DFT results

Experimentally, ZnS (P63mc) has a bulk modulus of 80 GPa (energy-dispersive x-ray diffraction in a diamond anvil cell). PBE gives hexagonal zinc(II) sulfide a bulk modulus of 70 GPa.
PET-OMAD-S (machine-learned potential) predicts that NbSnC2 (space group P-3m1, trigonal) has a bulk modulus of 136 GPa.
PET-OMat-S+D3(BJ) (machine-learned potential) predicts that Mo3WS8 (space group Imm2, orthorhombic) has a bulk modulus of 59 GPa.
PBE gives Heusler ScNi2In a bulk modulus of 119 GPa.